Computed values

r2SCAN predicts that scheelite CaWO4 has a shear modulus of 38.4 GPa, a Young's modulus of 100 GPa, a Poisson ratio of 0.30, a density of 6.14 g/cm³, a hydrostatic bulk modulus of 84.2 GPa and a universal anisotropy index of 0.57. As measured, CaWO4 (I41/a) has a shear modulus of 37.18 GPa (tetragonal, 295 K, Hill average of measured adiabatic single-crystal elastic constants), a Young's modulus of 96 GPa, a Poisson's ratio of 0.29, a density of 6.1 g/cm³ (scheelite, synthetic) and a bulk modulus of 74 GPa (scheelite, powder, ADXRD in diamond-anvil cell). r2SCAN gives La2Pt4Sn3Bi (space group P-4m2, No. 115) a plasma frequency of 4.28 eV, a rms Fermi velocity of 5.57 ×10⁵ m/s, a resistivity times mean free path of 15.6 ×10⁻¹⁶ Ω m², a lowest plasma frequency of 3.28 eV, a highest plasma frequency of 4.71 eV and a resistivity times mean free path along best axis of 13.2 ×10⁻¹⁶ Ω m². r2SCAN gives Ag2InAl2 (space group P4/mbm, No. 127) a mean interband ε2 from 800 to 2500 nm of 67. r2SCAN gives YRhZnSi2 (space group I-4m2, No. 119) a quadrupole coupling size (Zn) of 1.98 MHz, a highest NQR line (Zn) of 0.594 MHz, a field gradient Vzz (Si) of -1.09 ×10²¹ V/m² and a field gradient's asymmetry (Si) of 0.77.